Simulation summary

KYS2 (space group R-3m), ε_biax = +2% in the (11-20) plane, all other strains zero
functional: r2SCAN
calculated band gap: 2.77 eV
lab value: KYS2 (R-3m): band gap 4.01 eV (doped, band edge in photoluminescence excitation)

FrMnCl3 (space group P63/mmc)
functional: PBEsol
remark: not the ground state
calculated band gap: 1.01 eV

ordered In0.5Al0.5N (space group R3m)
functional: HSE06
calculated band gap: 1.67 eV
lab value: In0.5Al0.5N (alloy, wurtzite, P63mc): optical gap 2.56 eV (film, sputtered on sapphire, degenerate n-type 10^20-10^21 cm-3, Burstein-Moss shifted)

C40 chromium disilicide (space group P6222), at p = 5 GPa
functional: GW (G0W0 from r2SCAN)
calculated band gap: 0.54 eV
lab value: CrSi2 (P6222) at ambient pressure: band gap 0.3 eV (approximate value)

Ca4TeSeF4 (space group Cmmm), +3% biaxial strain in the (001) plane, other dimensions held
functional: LDA
calculated band gap: 1.94 eV

Ta2MoN3 (space group R32), +2% axial strain along [0001] at fixed cross-section
functional: r2SCAN+SOC
calculated band gap: 0.00 eV

In3GaAsBi3 (space group R3m), using the In3GaAsSb3 cell parameters
functional: r2SCAN
calculated band gap: 0.00 eV

W4Ag (space group I4/mmm)
functional: HSE06
calculated band gap: 0.00 eV

PtCu2Al (space group I-4m2)
functional: LDA
calculated band gap: 0.00 eV

LiBSe2 (space group I-42d)
functional: HSE06
calculated band gap: 2.83 eV

BaPb2SnTe4 (space group P4/mmm)
functional: GW (G0W0 from r2SCAN)
calculated band gap: 0.75 eV

ordered K0.5Na0.5CN (space group Pmc21)
functional: HISS
calculated band gap: 7.88 eV

ordered Cs0.5Rb0.5CdBi (space group P4mm), using the CsRbMg2Bi2 cell parameters
functional: HSE06
calculated band gap: 0.00 eV

ordered LiTlS0.5Te1.5 (space group C2), ε_biax = -1% in the (001) plane
functional: r2SCAN
calculated band gap: 0.93 eV

SiCN2 (space group Pmn21), ε_biax = +1% in the (001) plane
functional: HSE06
calculated band gap: 2.79 eV

low-pressure magnesium boron nitride, ε_biax = -3% in the (0001) plane, all other strains zero
functional: revM06
calculated band gap: 4.64 eV

Ta4NbWC3 (space group P3m1)
functional: N12
calculated band gap: 0.00 eV

HfInSe (space group P4/nmm)
functional: HSEsol+SOC
calculated band gap: 0.00 eV

Zn2STe (space group I-42d)
functional: r2SCAN
calculated band gap: 2.00 eV
lab value: ZnS0.5Te0.5 (alloy): band gap 2.36 eV

La2ZrScGe2 (space group Immm)
functional: HSE06
calculated band gap: 0.00 eV

Y2LuAlS6 (space group R3)
functional: HSE06
calculated band gap: 3.18 eV

MgIn2S4 (space group I-4)
functional: r2SCAN50
calculated band gap: 5.54 eV

Sb2Se2Te (space group R-3m), -2% [11-20] uniaxial strain
functional: LDA (VWN)
calculated band gap: 0.31 eV

α-lead monoxide (space group P4/nmm), -1.5% [001] uniaxial strain
functional: HSE06
calculated band gap: 1.87 eV
lab value: unstrained PbO (litharge (α, tetragonal), P4/nmm): band gap 1.9 eV

half-Heusler HfRuSb
functional: LDA (VWN)
calculated band gap: 0.00 eV

anhydrite (calcium sulphate), +1.6% axial strain along [100] at fixed cross-section
functional: MS2
calculated band gap: 6.53 eV

h-boron nitride (space group P63/mmc), +3.6% axial strain along [1-100] at fixed cross-section
functional: B3PW91
calculated band gap: 5.64 eV
lab value: unstrained BN (hexagonal, P63/mmc): band gap 6.4 eV (approximate)

ordered GeS0.8Se0.2 (space group I4/mmm)
functional: HISS
calculated band gap: 0.43 eV

CsCoSe2 (space group C2/m)
functional: HLE17
calculated band gap: 0.88 eV

Ca4RuN4 (space group P-1)
functional: PBEsol
calculated band gap: 0.00 eV

Cu2HgGeSe2Te2 (space group Fmm2), ε_biax = -1.6% in the (010) plane
functional: HSE06
remark: doubtful
calculated band gap: 0.36 eV

ZrMoSeTe3 (space group P3m1)
functional: v2-sregTM
calculated band gap: 0.00 eV